Simulation summary

rVV10 gives MgCdCl2 in C2/m a V/N of 26 A^3/atom.
DFT-PBEsol predicts that orthorhombic Ag2BiScSe4 in Amm2, no. 38 has a V/N of 27 A^3/atom.
PET-OMat-S (machine-learned potential) predicts that cubic C4CoLiO4 in P-43m, no. 215 has a V/N of 18 A^3/atom.
As measured, SrSnO3 (Pnma) at ambient pressure has a volume of 13.07 Å³/atom (diffraction). PET-MAD-S 1.6 (machine-learned potential) predicts that SrSnO3 in Imma (at 7.5 GPa) has a V/N of 13 A^3/atom.
MACE-MPA-0 (machine-learned potential) gives orthorhombic IrSiU in Pnma, no. 62 (under biaxial strain of +1% in the (001) plane) a V/N of 18 A^3/atom.
PET-OMAD-S (machine-learned potential) predicts that rhombohedral Al3Ga3InSb7 in R3m, no. 160 has a V/N of 30 A^3/atom.
DFT-r2SCAN predicts that tetragonal CoIrLu2 in P4/mmm, no. 123 has a V/N of 18 A^3/atom.
DFT-r2SCAN gives trigonal Ca3O14Sc3Sn2Ta in P321, no. 150 a V/N of 14 A^3/atom.
DFT-HSE06 gives MgCd2Hg2Se5 in I-4m2 (+1.6% biaxial strain in the (001) plane) a V/N of 29 A^3/atom.
DFT-PBEsol predicts that BaVNiP2 in I-4m2 (-2% biaxial strain in the (001) plane) has a V/N of 18 A^3/atom.
DFT-r2SCAN predicts that CdSnN2 in I-42d has a V/N of 16 A^3/atom.
DFT-PBEsol predicts that tetragonal Fe6SiSn in P4/mmm, no. 123 has a V/N of 12 A^3/atom.
r²SCAN+D3(BJ) predicts that AgS2TaO7 in Cmcm has a V/N of 14 A^3/atom.
As measured, unstrained BaO3Ru (R-3m) has a volume of 13.78 Å³/atom (diffraction). DFT-PBEsol predicts that nine-layer rhombohedral BaO3Ru (uniaxial [1-100] strain of +1.5%) has a V/N of 14 A^3/atom.
PET-OMAD-S (machine-learned potential) gives orthorhombic As2CdSi in Amm2, no. 38 a V/N of 24 A^3/atom.
rev-vdW-DF2 predicts that trigonal F2O6P2Ti in P-3, no. 147 (pressurized to 1.5 GPa) has a V/N of 13 A^3/atom.
MACE-MPA-0+D3(BJ) (machine-learned potential) gives monoclinic Ga3SbSe2Te4 in Pm, no. 6 (remark: doubtful: it relaxed to a cell whose proportions differ from the given one's by over 8%) a V/N of 26 A^3/atom.
ωB97X predicts that cubic Br3KYb in Pm-3m, no. 221 (under biaxial strain of +0.75% in the (111) plane) has a V/N of 37 A^3/atom.
DFT-r2SCAN predicts that orthorhombic GaN3Sc2 in Amm2, no. 38 has a V/N of 13 A^3/atom.
DFT-r2SCAN predicts that murdochite (Cu6O8Pb) (pressurized to 6 GPa) has a V/N of 13 A^3/atom.
MACE-MPA-0 (machine-learned potential) gives tetragonal Au8NbTa in P4/m, no. 83 a V/N of 18 A^3/atom.
DFT-r2SCAN predicts that monoclinic C3Cr2Mo2 in C2/m, no. 12 (uniaxial [010] strain of -1.5%) has a V/N of 11 A^3/atom.
DFT-r2SCAN gives orthorhombic HfRh5 in Cmmm, no. 65 (under biaxial strain of +3% in the (100) plane) a V/N of 15 A^3/atom.
MACE-MPA-0 (machine-learned potential) predicts that orthorhombic Co5NbRuW in Pmm2, no. 25 has a V/N of 12 A^3/atom.